[r2SCAN] LiBaAl2Si2 (space group P-3m1): formation energy = -0.35 eV/atom
[r2SCAN] R-niobia, element: Li: mean binding energy of Li in the voids = 1.59 eV per atom, mean voltage on filling with Li = 1.59 V, swelling on filling with Li = 3.2 %, Li atoms taken up per formula unit = 1, energy above rivals once filled with Li = 81 meV per atom
[PBE] NaMnF4 (space group P2_1/c): formation energy = -2.60 eV/atom
[r²SCAN+U] MnThNb2O8 (space group C2): largest atomic moment = 4.39 μB, magnetisation = 0.00 T, lead of parallel spins over the best other order = -1 meV per magnetic atom
[r2SCAN] TiVB4 (space group R-3m): formation energy = -0.89 eV/atom
[r2SCAN] In2PbP2 (space group P63/mmc): volume = 26.0 Å³/atom
[HSE06] NaCuTiSe3 (space group Cmcm): formation energy = -1.03 eV/atom
[DD-r²SCANH with spin-orbit coupling] BiNbO4 (bismuth niobate) (space group P-1): calculated band gap = 4.14 eV; vs expt.: band gap 3.36 eV (powder, diffuse reflectance)
[r2SCAN] half-Heusler LiMgSb (space group F-43m): formation energy = -0.49 eV/atom
[r²SCAN+rVV10] Tl2CN2 (thallium carbodiimide) (space group P-3m1): formation energy = 0.09 eV/atom
[r²SCAN, from the Fermi surface] Nb2In2Pb13S3 (space group P-6m2): mean plasma frequency = 5.65 eV
[r2SCAN] Tl2GeO3 (space group Pnma): density = 7.75 g/cm³, cohesive energy = 4.07 eV/atom